PBE+D4 predicts that cubic perovskite LaAlO₃ (remark: doubtful) has a hole mass (harmonic mean over directions) of 0.856 m_e. SevenNet-0 (machine-learned potential) gives hexagonal MnMoCN [P-6m2, no. 187] a lowest optical phonon at the zone centre (negative if imaginary) of -45.01 cm⁻¹. HSE06 predicts that cubic La₂CdS₄ [Fd-3m, no. 227] has a calculated band gap of 2.03 eV. In the lab, La2CdS4 (alloy, I-43d) shows a band gap of 2.6 eV (300 K, optical). SevenNet-0+D3(BJ) (machine-learned potential) gives trigonal Ga₄TeSe₃ [P3m1, no. 156] ([0001] axis strained uniaxially by +0.5%) a volume of 26.0 Å³/atom.